C6H8ClCuN2 (C2/c): theory against experiment

### Volume
| source | value | notes |
|---|---|---|
| r²SCAN+rVV10 | 9.9 Å³/atom | calculated |
| experiment | 10.47 Å³/atom | 200 K, diffraction |